Computed values

1. Pb2Cd6Se4Te3S [Fmm2]: HSE volume per atom 33.3 Å³ per atom
2. SrIn5O8 [F-43m]: GGA-PBEsol volume per atom 14.7 Å³ per atom
3. BaSrAl4O8 [P-31m]: GGA-PBEsol volume per atom 13.5 Å³ per atom
4. orthorhombic CsCoS2 [Immm], -0.75% biaxial strain parallel to (100): r²SCAN volume per atom 28.9 Å³ per atom
5. rhombohedral Ti3Nb4N7 [R-3m], at 6 GPa: PET-OMat-S (machine-learned potential) volume per atom 10.2 Å³ per atom
6. monoclinic Hf5Zr3Pt2Cu2 [Cm], at 3 GPa: GGA-PBEsol volume per atom 18.4 Å³ per atom
7. ilmenite-type CaSnO3, -4.5% biaxial strain parallel to (0001): HSE volume per atom 12.7 Å³ per atom [measured: unstrained CaSnO3 (R-3): volume = 13.29 Å³/atom (diffraction)]
8. orthorhombic RbTe [Pbam], ε_[100] = +2.4%, uniaxial: r²SCAN volume per atom 40.9 Å³ per atom
9. monoclinic HfRe2S3Se2Te [Cm], -1.6% biaxial strain parallel to (001): r²SCAN+rVV10 volume per atom 20.3 Å³ per atom
10. Nb3Mn2Ag [P4/mmm]: HSE volume per atom 15.4 Å³ per atom
11. monoclinic NbCdI4 [C2/m]: r²SCAN+D3(BJ) volume per atom 33.7 Å³ per atom
12. rhombohedral Pb3CdSe2Te2 [R-3m]: PET-MAD-S 1.6 (machine-learned potential) volume per atom 30.3 Å³ per atom
13. tetragonal Ti4CoRh [P4/mmm]: r²SCAN volume per atom 14.7 Å³ per atom
14. rhombohedral AcCd2BiO6 [R3], -3.6% biaxial strain parallel to (0001): HSE volume per atom 14.8 Å³ per atom
15. monoclinic IrCo2NiGe4 [Pm]: GGA-PBEsol volume per atom 13.6 Å³ per atom
16. orthorhombic CaN6 [Fddd], -3.6% biaxial strain parallel to (100): HSE volume per atom 12.9 Å³ per atom